Formula  Symmetry  experimental value  Theory  Phonon-corrected volume V at 300 K from the r2SCAN meta-GGA [Å^3/atom]
orthorhombic LaC2  Immm, No. 71  LaC2 (I4/mmm): volume 16.95 Å³/atom (diffraction)  r2SCAN, at 300 K with vibrations  16.58
monoclinic Y2B5  P21/c, No. 14  -  r2SCAN, at 300 K with vibrations  12.63
rhombohedral BeB2O4  R-3, No. 148  -  r2SCAN, at 300 K with vibrations  7.19
rhombohedral Ca3MgAl6O12  R3m, No. 160  -  r2SCAN, at 300 K with vibrations  15.90
cubic Fe7Ga  Im-3m, No. 229  -  r2SCAN, at 300 K with vibrations  12.06
orthorhombic NbCu3  Cmcm, No. 63  -  r2SCAN, at 300 K with vibrations  13.22
Ti2Zn3Al3  Pmmm  -  r2SCAN, at 300 K with vibrations  15.09
Li6BeO4  C2/c  -  r2SCAN, at 300 K with vibrations  8.12